First-principles data

Compound	Symmetry	Functional	Cell volume per atom [Å3/atom]	measured
Nd3TaO7	C2221	DFT (PBEsol)	14.5	volume = 14.38 Å³/atom (298 K, diffraction)